formula, symmetry, measured, method, result
Ba₂AsF, Pca2₁, -, HSE06+D3, calculated minimum vertical gap between the valence and conduction bands 1.96 eV; bandgap calculated with spin–orbit coupling (SOC) 1.82 eV; theoretical density 5.23 g cm⁻³; ΔE vs. competing phases 53 meV atom⁻¹
NiK₂P₂, Cmcm, -, r2SCAN meta-GGA, calculated minimum vertical gap between the valence and conduction bands 0.78 eV
H₃P₇O₉, P1, -, r2SCAN meta-GGA, calculated minimum vertical gap between the valence and conduction bands 4.34 eV
SrTe2O7, Imma, -, HSE06 hybrid DFT, calculated minimum vertical gap between the valence and conduction bands 2.86 eV
InLiSe, R3̄m, -, HSE06 hybrid DFT, calculated minimum vertical gap between the valence and conduction bands 1.16 eV; bandgap calculated with spin–orbit coupling (SOC) 0.63 eV
BaThS3, Pnma, -, HSE06 hybrid DFT, calculated minimum vertical gap between the valence and conduction bands 3.72 eV; bandgap calculated with spin–orbit coupling (SOC) 3.50 eV
Al₂ZnMgAs₂Te₂, P4̄2₁m, -, HSE06 hybrid DFT, calculated minimum vertical gap between the valence and conduction bands 2.45 eV; bandgap calculated with spin–orbit coupling (SOC) 2.29 eV
Ga2Te3, Fd-3, -, HSE06 hybrid DFT, calculated minimum vertical gap between the valence and conduction bands 1.15 eV
AuRb, F4̄3m, -, HSE06 hybrid DFT, calculated minimum vertical gap between the valence and conduction bands 3.41 eV; bandgap calculated with spin–orbit coupling (SOC) 3.33 eV
antifluorite Ca₂Si, -, "Ca2Si (Pnma): band gap 0.9 eV (298 K, from conductivity slope or optical absorption edge, not stated which)", HSE06 hybrid DFT, calculated minimum vertical gap between the valence and conduction bands 1.06 eV
VF5, R3c, -, HSE06 hybrid DFT, calculated minimum vertical gap between the valence and conduction bands 4.85 eV
Ba₂Ge₃Si, Pnma, -, HSE06 hybrid DFT, calculated minimum vertical gap between the valence and conduction bands 1.11 eV
B20 RuGe, -, "band gap 0.15 eV (B20 cubic, ceramic, electrical resistivity)", HSE06 hybrid DFT, calculated minimum vertical gap between the valence and conduction bands 0.70 eV
Ca₄KP₂Br₃, R3̄m, -, HSE06 hybrid DFT, calculated minimum vertical gap between the valence and conduction bands 2.47 eV
Sr2ZrGeO6, I4/m, -, HSE06 hybrid DFT, calculated minimum vertical gap between the valence and conduction bands 6.01 eV
AlLaBa₂O₅, Fmmm, -, HSE06 hybrid DFT, calculated minimum vertical gap between the valence and conduction bands 4.44 eV
Ca2NF, I41/amd, -, HSE06 hybrid DFT, calculated minimum vertical gap between the valence and conduction bands 3.11 eV; theoretical density 3.04 g cm⁻³; ΔE vs. competing phases -58 meV atom⁻¹
Y₂Lu₂C₃, C2, -, HSE06 hybrid DFT, calculated minimum vertical gap between the valence and conduction bands 1.12 eV; bandgap calculated with spin–orbit coupling (SOC) 1.11 eV
CaGa4O7, P21/m, -, r2SCAN meta-GGA, calculated minimum vertical gap between the valence and conduction bands 3.62 eV
Na2Bi2Ti3O10, Pc, -, HSE06 hybrid DFT, calculated minimum vertical gap between the valence and conduction bands 4.16 eV
BiAsS₄, P4/n, -, HSE06+D3, calculated minimum vertical gap between the valence and conduction bands 2.26 eV; theoretical density 4.92 g cm⁻³; ΔE vs. competing phases 140 meV atom⁻¹
Sn3Ge20, Pm-3n, -, HSE06 hybrid DFT, calculated minimum vertical gap between the valence and conduction bands 1.83 eV
layered CrLiO₂, R3̄m, -, r2SCAN meta-GGA, calculated minimum vertical gap between the valence and conduction bands 3.01 eV
IrK₃O₅, C2/m, -, HSE06 hybrid DFT, calculated minimum vertical gap between the valence and conduction bands 2.28 eV